## monoclinic ordered Zr$_{0.5}$Ti$_{0.5}$S$_3$ in Pm, monoclinic, under +5.4% shear between [010] and [001]
PET-OMat-S+D3(BJ) (machine-learned potential) results
min. optical phonon freq. at Γ (imag. as negative): 72.63 1/cm

## hexagonal CaZnOSe in P6$_3$mc, hexagonal
HSE results
crystallographic density D$_x$: 4.399 g/cm³
average nearest-neighbor distance ⟨d$_{NN}$⟩: 2.145 Å
unit-cell edge length a: 3.864 Å
c: 11.70 Å
average distance from the Se site to its 3 nearest neighbors: 2.459 Å

## tetragonal Mg-In-Zr-Ag compound MgInZr$_8$Ag$_2$ in I4/mmm, tetragonal, in the MgInZr$_8$Cu$_2$ lattice
r²SCAN results
min. optical phonon freq. at Γ (imag. as negative): 82.22 1/cm

## monoclinic In-Sn compound In$_2$Sn in C2/m, monoclinic
r²SCAN results
min. optical phonon freq. at Γ (imag. as negative): 23.22 1/cm

## rhombohedral magnesium cadmium tin oxide (MgCd$_2$SnO$_4$) in R3m, rhombohedral, in the MgCd$_2$ZnO$_4$ lattice
HSE results
computed VBM–CBM gap: 0.00 eV

## tetragonal ordered In$_{0.75}$Ga$_{0.25}$Bi in P$\bar{4}$m2, tetragonal
GGA-PBEsol results
electronic DOS in a window of about ±0.2 eV centered on the Fermi energy: 0.130 states/eV per atom

## monoclinic barium calcium gold phosphide (BaCaAu$_2$P$_2$) in C2/m, monoclinic
GGA-PBEsol results
electronic DOS in a window of about ±0.4 eV centered on the Fermi energy: 0.180 states/eV per atom
max. Γ phonon freq. (computed cell): 307.4 1/cm

## tetragonal CaZnCN in P4/nmm, tetragonal
GGA-PBEsol results
bulk modulus K: 109 GPa

## tetragonal Mn-Fe-Zn compound Mn$_2$FeZn in P4/mmm, tetragonal
MACE-MPA-0 (machine-learned potential) results
remark: without LO-TO splitting
ω$_{max}$(Γ): 248 1/cm

## tetragonal Ni-Cu-Ga compound Ni$_2$CuGa in P4/mmm, tetragonal, under +2.25% shear between [110] and [001]
OFR2 results
electronic DOS in a window of about ±0.2 eV centered on the Fermi energy: 0.328 states/eV per atom
strain energy per atom: 2.273 meV per atom
shearing stress: 2.835 GPa

## Bi4Sb2S3 in P-3m1
HSE06+D3(BJ) results
computed smallest direct gap: 0.987 eV

## Ba2CN2Cl2 in C2/m
WC results
enthalpy of formation: -1.62 eV per atom

## P3O4Br in P4/mmm
LAK results
589 nm reflectivity: 33.99 %
refractive index at 589 nm: 3.489
imaginary part of the refractive index at 589 nm: 0.996
refractive index at 193 nm: 1.983
imaginary part of the refractive index at 193 nm: 1.911

## orthorhombic Ti-Ir-Co compound Ti$_2$IrCo$_5$ in Amm2, orthorhombic
GGA-PBEsol results
min. optical phonon freq. at Γ (imag. as negative): 108.8 1/cm

## tau-MnAl in P4/mmm, tetragonal
BEEF-vdW results
net magnetic moment μ: 1.17 Bohr magnetons per atom

## K2TlVSe4 in I-42m
WC results
computed VBM–CBM gap: 1.22 eV

## Mg2Rh6C in Fm-3m
PET-MAD-S 1.6 (machine-learned potential) results
aggregate compressional wave velocity V$_P$: 5.877 km s⁻¹
v$_t$ (polycrystal): 3.112 km s⁻¹
Debye temperature Θ$_D$ from the average sound velocity: 435.2 K

## tetragonal Sr-Pb-Bi compound SrPb$_2$Bi in P4/mmm, tetragonal, (110) plane strained biaxially by -0.8%
HSE results
min. optical phonon freq. at Γ (imag. as negative): 11.40 1/cm

## monoclinic ordered Mg$_{0.5}$Hg$_{0.5}$S in Cm, monoclinic
r²SCAN results
G$_{VRH}$: 21.82 GPa
VRH Young's modulus: 57.59 GPa
ν (Hill average): 0.320
aggregate compressional wave velocity V$_P$: 3.901 km s⁻¹
v$_t$ (polycrystal): 2.008 km s⁻¹

## monoclinic lead zinc selenide (Pb$_2$ZnSe$_3$) in Cc, monoclinic
r²SCAN results
enthalpy of formation: -0.59 eV per atom

## monoclinic Li$_2$Ge$_2$AsP in Pm, monoclinic
B3PW91 results
atomic volume: 19.8 Å3/atom

## monoclinic BiSbSTe$_2$ in Cm, monoclinic, uniaxial [010] strain of -1%
HSE06+D3(BJ) results
computed smallest direct gap: 0.832 eV

## Ba2Sr2Bi2O in I4/mmm
r²SCAN results
reciprocal of the direction-averaged inverse hole effective mass: 0.263 m₀
max. Γ phonon freq. (computed cell): 223.1 1/cm

## TiVC in Cmmm
GGA-PBEsol results
atomic volume: 11.8 Å3/atom

## hexagonal WSi$_2$ in P6$_2$22, hexagonal, +2% biaxial strain parallel to (10$\bar{1}$0), zero out-of-plane strain
GGA-PBEsol results
strain energy per atom: 18.70 meV per atom
avg. in-plane stress (+ = tension): 10.72 GPa

## CaBr2Cl2 in P-1
GGA-PBEsol results
reciprocal of the direction-averaged inverse hole effective mass: 1.762 m₀
G$_{VRH}$: 5.80 GPa
VRH Young's modulus: 15.10 GPa
max. Γ phonon freq. (computed cell): 300.7 1/cm
mixing energy relative to CaCl$_4$ and CaBr$_4$ in the P$\bar{1}$ structure: -11.41 meV per atom
ν (Hill average): 0.303

## tetragonal V-Rh-Pt compound VRh$_2$Pt in P4/mmm, tetragonal
PET-OMAD-S (machine-learned potential) results
bulk modulus K: 268 GPa

## tetragonal Pd-Ni-Al compound PdNi$_2$Al in P4/mmm, tetragonal, uniaxial [001] strain of -1.5%
HISS results
remark: doubtful: it relaxed to a cell whose proportions differ from the given one's by over 8%
computed VBM–CBM gap: 0.00 eV

## monoclinic CaGe$_3$S$_4$ in Pm, monoclinic, (010) plane strained biaxially by -2.4%
r2SCAN+rVV10 results
remark: doubtful: this method may have relaxed the cell to another structure than the given one
min. optical phonon freq. at Γ (imag. as negative): 56.86 1/cm

## TeO3 in R-3c, +1.6% biaxial strain in the (10-10) plane, other dimensions held
r²SCAN results
average nearest-neighbor distance ⟨d$_{NN}$⟩: 1.924 Å
shortest Te–X distance (X in the first shell): 1.921 Å
longest Te–X distance (X = first-shell neighbor): 1.932 Å

## tetragonal Ca$_3$BN$_3$ in P4/mmm, tetragonal
HSE results
atomic volume: 14.7 Å3/atom
observed: volume 14.78 Å³/atom (diffraction)

## rhombohedral GeBi$_2$Te$_4$ in R$\bar{3}$m, rhombohedral, uniaxial [0001] strain of -0.5%
GFN1-xTB (tight binding) results
min. optical phonon freq. at Γ (imag. as negative): -150.3 1/cm